{"formula": "TaPt2SeS4Te", "sg": "No. 8", "xc": "r2SCAN+D3(BJ)", "calculated band gap [eV]": 0.00}
{"formula": "double perovskite Cs2AgScBr6", "xc": "PBEsol", "volume [Å³/atom]": 31.9}
{"formula": "Zr2Te3SeCl4", "sg": "No. 8", "case": "strained +1.5% in shear between [100] and [010]", "xc": "HSE06", "calculated smallest direct gap [eV]": 1.778, "energy relative to the unstrained cell [meV/atom]": 0.598, "shear stress [GPa]": 0.337}
{"formula": "TaW3", "sg": "No. 71", "xc": "SevenNet-0 (machine-learned potential)", "bulk modulus [GPa]": 302}
{"formula": "Cs2Na2HgSb2", "sg": "No. 166", "xc": "HSE06", "remark": "without LO-TO splitting", "highest zone-center phonon [cm-1]": 193}
{"formula": "CuPt-ordered Ga2PAs", "case": "-0.5% biaxial strain parallel to (0001)", "observed": "GaP0.5As0.5 (alloy, F-43m): smallest direct gap = 2.04 eV (polycrystal, 1e+17 carriers per cm³, 300 K, electroreflectance)", "xc": "TPSSh", "calculated smallest direct gap [eV]": 1.804}
{"formula": "MgGa2GeN4", "sg": "No. 121", "case": "using the MgAl2GeN4 cell parameters", "xc": "r2SCAN", "mean distance to the nearest neighbour [Å]": 1.887, "mean distance from the Ga site to its 4 nearest neighbours [Å]": 1.929}
{"formula": "NiAu2", "sg": "No. 139", "xc": "r2SCAN", "lattice constant a [Å]": 2.890, "lattice constant c [Å]": 10.88, "density [g/cm³]": 16.55, "mean distance to the nearest neighbour [Å]": 2.637}
{"formula": "Ta3Cr", "sg": "No. 123", "case": "-1% biaxial strain parallel to (100)", "xc": "HSE06", "remark": "without LO-TO splitting", "highest zone-center phonon [cm-1]": 276}
{"formula": "TiRu2RhAl2", "sg": "No. 65", "case": "+2.4% strain applied along the [010] axis", "xc": "r2SCAN", "lowest optical phonon at the zone centre (negative if imaginary) [cm⁻¹]": 129.7}
{"formula": "ZrTi2Al2", "sg": "No. 127", "xc": "LDA", "density of states within about 0.2 eV of the Fermi level [states/eV per atom]": 1.057}
{"formula": "Pb2ZnO2Br2", "sg": "No. 12", "xc": "BEEF-vdW", "hole mass (harmonic mean over directions) [m_e]": 1.081, "shear modulus (Hill average) [GPa]": 14.65, "Young's modulus (Hill average) [GPa]": 36.99, "Poisson's ratio (Hill average)": 0.263}
{"formula": "BAlAs2", "sg": "No. 25", "case": "-1.5% biaxial strain parallel to (001)", "xc": "HSE06", "calculated smallest direct gap [eV]": 0.785, "energy relative to the unstrained cell [meV/atom]": 4.945, "mean in-plane stress, positive in tension [GPa]": -2.991}
{"formula": "BeZn3Te4", "sg": "No. 121", "case": "+2% biaxial strain in (001), no Poisson relaxation", "xc": "PET-OMAD-S+D3(BJ) (machine-learned potential)", "energy relative to the unstrained cell [meV/atom]": 7.465, "mean in-plane stress, positive in tension [GPa]": 2.245}
{"formula": "NbRu3", "sg": "No. 194", "case": "using the VRu3 cell parameters", "xc": "HSE06", "density of states within about 0.2 eV of the Fermi level [states/eV per atom]": 0.759}
{"formula": "TiW4", "sg": "No. 87", "xc": "EAM (force field)", "volume [Å³/atom]": 16.2}
{"formula": "Li2CuGaF6", "sg": "No. 12", "xc": "PBEsol+D3(BJ)", "remark": "doubtful: the cell is unstable against strain in DFT", "shear modulus (Hill average) [GPa]": 20.69, "Young's modulus (Hill average) [GPa]": 54.58, "Poisson's ratio (Hill average)": 0.319, "longitudinal speed of sound in a polycrystal [km/s]": 4.473, "transverse speed of sound in a polycrystal [km/s]": 2.306, "elastic Debye temperature [K]": 344.1}
{"formula": "hexagonal NbSi2", "observed": "volume = 14.60 Å³/atom (diffraction)", "xc": "rMS-RPBEl", "volume [Å³/atom]": 14.6}
{"formula": "HfMn3P2", "sg": "No. 107", "xc": "HSE06", "remark": "doubtful; without LO-TO splitting", "highest zone-center phonon [cm-1]": 356}
{"formula": "TiIrBi", "sg": "F-43m", "xc": "PET-OMAD-S (machine-learned potential)", "longitudinal speed of sound in a polycrystal [km/s]": 3.648, "transverse speed of sound in a polycrystal [km/s]": 1.533, "elastic Debye temperature [K]": 189.4}
{"formula": "CsRbHCl", "sg": "No. 160", "case": "+0.8% biaxial strain parallel to (0001)", "xc": "PET-OMat-S (machine-learned potential)", "energy relative to the unstrained cell [meV/atom]": 0.208, "mean in-plane stress, positive in tension [GPa]": 0.113}
{"formula": "VTi3C4", "sg": "No. 139", "xc": "LDA", "formation energy [eV/atom]": -0.82}
{"formula": "BaSrZnAs2", "sg": "No. 36", "xc": "r2SCAN", "bulk modulus [GPa]": 43}
{"formula": "CaZnGa6", "sg": "P4/mmm", "xc": "HSE06", "remark": "without LO-TO splitting", "highest zone-center phonon [cm-1]": 206}
{"formula": "GeSi3", "sg": "No. 166", "observed": "Si0.75Ge0.25 (diamond-type random alloy, Fd-3m): highest zone-centre phonon = 502 cm⁻¹ (film, 300 K, Raman scattering)", "xc": "MACE-MPA-0 (machine-learned potential)", "remark": "without LO-TO splitting", "highest zone-center phonon [cm-1]": 405}
{"formula": "YCu2Si", "sg": "No. 194", "xc": "HSE06", "formation energy [eV/atom]": -0.47}
{"formula": "TiTaWAl", "sg": "No. 216", "xc": "PET-MAD-S 1.6 (machine-learned potential)", "shear modulus (Hill average) [GPa]": 56.95, "Young's modulus (Hill average) [GPa]": 152.2, "elastic constant C11 [GPa]": 193.1, "elastic constant C12 [GPa]": 135.2, "elastic constant C44 [GPa]": 89.37, "Poisson's ratio (Hill average)": 0.336}
{"formula": "Cu2HgTiSSe3", "sg": "No. 8", "case": "strained +3% in shear between [001] and [010]", "xc": "r2SCAN", "energy relative to the unstrained cell [meV/atom]": 1.060, "shear stress [GPa]": 0.503}
{"formula": "YAgAl", "sg": "P-62m", "case": "on the lattice of YCuAl", "xc": "OFR2", "density of states within about 0.2 eV of the Fermi level [states/eV per atom]": 0.435}
{"formula": "perovskite KTaO3", "case": "-1.2% strain applied along the [001] axis", "observed": "unstrained KTaO3 (Pm-3m): volume = 12.69 Å³/atom (298 K, diffraction)", "xc": "PBEsol", "volume [Å³/atom]": 12.6}
{"formula": "Ta2Ti4CN2", "sg": "No. 5", "xc": "PBEsol", "formation energy [eV/atom]": -1.09}
{"formula": "Y2MgAl", "sg": "No. 123", "case": "using the Y2ZnAl cell parameters", "xc": "optB88-vdW", "density of states within about 0.2 eV of the Fermi level [states/eV per atom]": 0.689, "mean Fermi velocity [10⁵ m/s]": 2.828}